First-principles data

Formula	System	Theory	Volume per atom [Å³ per atom]	experiment
alpha-LiIO3	+1% biaxial strain parallel to (0001)	MACE-MPA-0+D3(BJ) (machine-learned potential)	13	unstrained LiIO3 (P63): volume 13.44 Å³/atom (diffraction)